DFT results

Crystal, Symmetry, System, Method, Remark, Result, expt.
double perovskite OsLiBa2O6, -, -, HSE06, -, largest local magnetic moment (spin contribution) 0.002 μB, -
monoclinic VTaO4, "P2_1/c, no. 14", -, LAK, -, largest local magnetic moment (spin contribution) 1.868 μB, -
tetragonal NiCu2K3F9, "P4/mmm, no. 123", -, r2SCAN, -, largest local magnetic moment (spin contribution) 1.770 μB, -
BaCoF4, Cmc21, +1% biaxial strain in the (001) plane, LDA, -, largest local magnetic moment (spin contribution) 2.650 μB, "unstrained BaCoF4 (Cmc21): ordered moment = 3.4 μB (for Co, 4.7 K)"
tetragonal CrIrSr2O6, "P4/mmm, no. 123", -, PBE+U, -, largest local magnetic moment (spin contribution) 2.790 μB, -
VS2, Pa-3, -, LDA, -, largest local magnetic moment (spin contribution) 2.271 μB, -
trigonal ReRb2F6, "P-3m1, no. 164", -, PBE, doubtful, largest local magnetic moment (spin contribution) 1.462 μB, -
LiAgMn2O4, P2/m, -, PBE, -, largest local magnetic moment (spin contribution) 3.579 μB, -
CoC2N2S2, -, "sheet, +1.5% uniaxial strain in its plane, at right angles to a shortest lattice vector", PBEsol, -, largest local magnetic moment (spin contribution) 0.803 μB, -
rutile-type vanadium(II) fluoride, -, -, PBE+U, -, largest local magnetic moment (spin contribution) 2.550 μB, -
alpha-cobalt sulfate, -, +2.4% equibiaxial strain in (100), PBE, -, largest local magnetic moment (spin contribution) 2.515 μB; strain energy E_s 3.717 meV/atom; average in-plane stress (σ_xx + σ_yy)/2 (tensile > 0) 2.230 GPa, "unstrained CoSO4 (α, Cmcm): ordered moment = 3.3 μB (for Co, 4.2 K)"
LuNiFeO4, R3m, "+3.6% biaxial strain in the (0001) plane, other dimensions held", PBE, -, largest local magnetic moment (spin contribution) 3.756 μB; average in-plane stress (σ_xx + σ_yy)/2 (tensile > 0) 8.639 GPa, -
monoclinic W2CoNaO8, "P2/c, no. 13", -, PBE+U, -, largest local magnetic moment (spin contribution) 3.100 μB, -
monoclinic Cr4Y2Ba6O15, "C2, no. 5", -, PBE+U, -, largest local magnetic moment (spin contribution) 2.880 μB, -
cubic manganese dioxide, "Fd-3m, no. 227", -, PBEsol, -, largest local magnetic moment (spin contribution) 2.760 μB, "MnO2 (rutile, P42/mnm): ordered moment = 2.34 μB (for Mn, neutron scattering)"
rhombohedral ZrMnO3, "R-3, no. 148", -0.8% [1-100] uniaxial strain, PBEsol, -, largest local magnetic moment (spin contribution) 4.376 μB; strain energy E_s 0.422 meV/atom; uniaxial tensile stress (negative in compression) -1.283 GPa, -
tetragonal AlFe2Mn, "I4/mmm, no. 139", -, PBEsol, -, largest local magnetic moment (spin contribution) 2.074 μB, -
cubic CoTi2Si, "F-43m, no. 216", +2% biaxial (001) strain at constant perpendicular cell length, r2SCAN, -, largest local magnetic moment (spin contribution) 1.435 μB, -
tetragonal Ni3Mn, "P4/mmm, no. 123", -, r2SCAN, -, largest local magnetic moment (spin contribution) 3.438 μB, "Ni3Mn (Pm-3m): ordered moment = 3.18 μB (powder, for Mn, ordered, W = 0.905, neutron diffraction)"
tetragonal AlV2O4, "I4_1/amd, no. 141", -, LDA, -, largest local magnetic moment (spin contribution) 2.134 μB, -
LiScMn2O4, Pmmm, -, HSE06, -, largest local magnetic moment (spin contribution) 3.430 μB, -
KFeZrF7, Cmcm, -, PBE+U, -, largest local magnetic moment (spin contribution) 3.800 μB, -
monoclinic ZnMnSb2O7, "C2, no. 5", -, PBEsol+U, -, largest local magnetic moment (spin contribution) 4.145 μB, -
orthorhombic MnRb2S2, "Ibam, no. 72", -, rVV10, -, largest local magnetic moment (spin contribution) 4.179 μB, -